Calculated properties

crystal; symmetry; system; observed; method; remark; result
D03 W3Ta; -; -; -; PW91; -; "total DOS at the Fermi energy 0.430 states/eV per atom; mean carrier speed at the Fermi energy 7.150 10⁵ m/s"
collinsite (MgCa2H4P2O10); -; -; volume 9.77 Å³/atom (diffraction); MACE-MPA-0 (machine-learned potential); -; volume 10 Å^3/atom
face-centered cubic Ni; -; -; C12 147.3 GPa (single crystal, 293 K, adiabatic), C44 122 GPa (single crystal, 298 K, zero magnetic field), ordered moment 0.6 μB (fcc, for Ni, 0 K, neutron diffraction), Poisson's ratio 0.306 (hard temper), longitudinal speed of sound 5.63 km/s (polycrystal, 293 K), transverse speed of sound 2990 m/s; PBE; -; "elastic modulus C12 160.9 GPa; elastic modulus C44 132.7 GPa; highest spin moment of any atom 0.714 μB; Hill-averaged Poisson ratio 0.293; polycrystalline P-wave velocity 6.069 km s⁻¹; vt (polycrystal) 3.284 km s⁻¹"
B2NP; P-6m2, hexagonal; -; -; PET-MAD-S 1.6+D3(BJ) (machine-learned potential); -; volume 13 Å^3/atom
InP; P6_3mc, hexagonal; at 10 GPa; InP (F-43m) at ambient pressure: electronic permittivity 9.52 (300 K); LDA; doubtful; ⟨ε∞⟩ 9.910
galena (PbS); Fm-3m; at 1.5 GPa; PbS (Fm-3m) at ambient pressure: highest zone-centre phonon 65.04 cm⁻¹ (300 K, zone-centre TO phonon); LDA; without LO-TO splitting; ω_max(Γ) 76 cm-1
W2VTa; P2/m, monoclinic; -; -; PBE; -; "D_calc 15.62 g cm⁻³; average nearest-neighbor distance 2.713 angstrom; cell parameter a 5.261 angstrom; b-axis length 4.472 angstrom; c 5.498 angstrom; lattice parameter β (conventional cell) 99.68 degrees"
Zr4Hf3C2N5; I4mm, tetragonal; -0.8% biaxial strain in the (001) plane; -; PBEsol; -; "cell parameter a 3.197 angstrom; c 32.10 angstrom; D_calc 10.06 g cm⁻³; average nearest-neighbor distance 2.255 angstrom; smallest first-neighbour distance of carbon 2.218 angstrom; longest C–X distance (X = first-shell neighbor) 2.354 angstrom"
W3Mo; P2/m; -; -; rev-vdW-DF2; -; "density of states within about 0.2 eV of the Fermi energy 0.500 states/eV per atom; mean carrier speed at the Fermi energy 7.251 10⁵ m/s"
Mg2PbSeTe2; Cm, monoclinic; -; -; r2SCAN; -; enthalpy of formation -0.9 eV per atom
TiMgGeO5; Amm2, orthorhombic; +2.4% biaxial strain in the (010) plane; -; SevenNet-l3i5 (machine-learned potential); -; "strain energy Es 7.793 meV per atom; half-trace of the in-plane stress tensor (compression negative) 4.262 GPa"
VNb3Ti2N6; P3m1, trigonal; -; -; PBE; -; density of states within about 0.4 eV of the Fermi energy 0.497 states/eV per atom
AlGaScN3; P3m1, trigonal; -; -; MS2; -; harmonic mean of the directional hole effective masses 0.681 mₑ
NiFeMn4B4; C2/m, monoclinic; -; -; SevenNet-l3i5 (machine-learned potential); without LO-TO splitting; ω_max(Γ) 819 cm-1
rocksalt NaF; Fm-3m, cubic; -2% uniaxial strain along [110]; unstrained NaF (Fm-3m): highest zone-centre phonon 250.5 cm⁻¹; MACE-MPA-0 (machine-learned potential); without LO-TO splitting; ω_max(Γ) 219 cm-1
PdPtCo2; Pmmm, orthorhombic; spins ferromagnetic; -; r2SCAN; -; magnetization M 1.2 μB per atom
ZrHf2S6; Immm, orthorhombic; -; -; PBE; -; enthalpy of formation -1.2 eV per atom
FeSe; P4/nmm, tetragonal; -; -; rev-vdW-DF2; doubtful; "density of states within about 0.2 eV of the Fermi energy 0.752 states/eV per atom; mean carrier speed at the Fermi energy 2.485 10⁵ m/s"
ordered Al0.5In1.5O3; R-3, rhombohedral; -; -; r2SCAN; -; enthalpy of formation -2.2 eV per atom
ordered Ni2Ge0.75Si0.25; Pmm2, orthorhombic; +0.75% uniaxial strain along [010]; -; PBEsol; -; volume 11 Å^3/atom
GaInO3; R-3, rhombohedral; -0.8% uniaxial strain along [1-100]; -; PBEsol; doubtful; harmonic mean of the directional hole effective masses 1.652 mₑ
In; R-3m, rhombohedral; -; In (I4/mmm): volume 26.14 Å³/atom (diffraction); MACE-MPA-0 (machine-learned potential); doubtful; volume 27 Å^3/atom
Al8Co2ZnCa; Cmmm, orthorhombic; -; -; PBE; -; "D_calc 3.530 g cm⁻³; average nearest-neighbor distance 2.504 angstrom; cell parameter a 7.946 angstrom; b-axis length 13.85 angstrom; c 3.754 angstrom; average distance from the Zn site to its 2 nearest neighbors 2.350 angstrom"
GaInSeTe; P3m1, trigonal; +5.4% shear strain between [11-20] and [1-100]; -; PBE+D3(BJ); doubtful: the gap is so narrow that the bands may be inverted; harmonic mean of the directional hole effective masses 0.118 mₑ
M'-YTaO4; P2/c; +2% uniaxial strain along [010], other dimensions held; -; PBE; doubtful: the k-points may have missed a band edge, or a crossing of bands; conduction-band effective mass 1.93 mₑ
pre-perovskite TiPbO3; I4/m, tetragonal; +3% biaxial strain in the (001) plane; unstrained TiPbO3 (I4/m): volume 14.65 Å³/atom (293 K, diffraction); PBEsol; -; volume 15 Å^3/atom
SnPtHf2S8; -; nanosheet; -; HSE06; -; calculated band-gap energy 1.8 eV
PbSi3C4; Amm2, orthorhombic; Pm order; -; PBEsol; -; relative energy vs. Amm2 ordering 0.000 meV per atom
wurtzite InSb; P6_3mc, hexagonal; -; InSb (F-43m): highest zone-centre phonon 184.8 cm⁻¹; PBEsol; without LO-TO splitting; ω_max(Γ) 175 cm-1
Cd4Sb2O; I4/mmm; -; -; PBE; -; density of states within about 0.2 eV of the Fermi energy 0.282 states/eV per atom
ordered Cd0.25Zn0.75O; P-4m2, tetragonal; -; -; PET-OMat-S (machine-learned potential); -; volume 13 Å^3/atom
CrCl2; Pnn2, orthorhombic; -1.6% biaxial strain in the (001) plane; -; SevenNet-0 (machine-learned potential); -; "strain energy Es 1.493 meV per atom; half-trace of the in-plane stress tensor (compression negative) -0.578 GPa"